Computed values

CoAgAlAs [Pm, #6] (-1.5% biaxial strain in the (001) plane) was studied in PBE, where its theoretical band gap equals 0.00 eV.
Sr2ZrSnO6 [I4/m, #87] (on the lattice of Sr2TiSnO6) was studied in r2SCAN, where its theoretical band gap equals 5.48 eV.
LiVF3 [R-3, #148] (-4.5% biaxial strain in the (0001) plane, other dimensions held) was studied in PBEsol, where its theoretical band gap equals 1.89 eV.
InCu7O4 [C2/m, #12] (-1% biaxial strain in the (001) plane) was studied in LDA, where its theoretical band gap equals 0.33 eV.
Within PBEsol, IrCu [P-1, #2] is found to have a theoretical band gap of 0.00 eV.
Within PBE0@PBE, an ultrathin sheet of MoS2 is found to have a theoretical band gap of 2.99 eV.
As measured, MoSSe (P3m1) has a band gap of 1.96 eV (film, 1 layer, 13 K, scanning tunnelling spectroscopy). MoSSe [P3m1, #156] was studied in HSE06@PBE, where its theoretical band gap equals 1.13 eV.
As measured, unstrained GaSe (P63/mmc) has a band gap of 1.94 eV (photoconductivity onset). Within HSE06@PBE, β-GaSe (-1% biaxial strain in the (0001) plane) is found to have a theoretical band gap of 1.70 eV.